First-principles data

Calculations on layered LiFeO2 (R-3m) with a learned potential, Reuss's bound at 300 K, on a structure that the potential relaxed and DFT didn't yield a Reuss bulk modulus at 300 K by a learned potential of 121.6 GPa. In the lab, LiFeO2 (disordered rock salt, Fm-3m) shows a bulk modulus of 152.8 GPa (300 K, synchrotron powder XRD).
Calculations on Zr2HgC (P6_3/mmc, no. 194) with a learned potential, Reuss's bound at 300 K, on a structure that the potential relaxed and DFT didn't yield a Reuss bulk modulus at 300 K by a learned potential of 129.2 GPa.
With PET-OMAD, Reuss's bound at 300 K (on a structure that the potential relaxed and DFT didn't), we obtain for ZrMoP (P-62m, no. 189) a Reuss bulk modulus at 300 K by a learned potential of 187 GPa.
Calculations on Tb3HgTl2 (P4/mmm, no. 123) with a learned potential, Reuss's bound at 300 K, on a structure that the potential relaxed and DFT didn't yield a Reuss bulk modulus at 300 K by a learned potential of 64.5 GPa.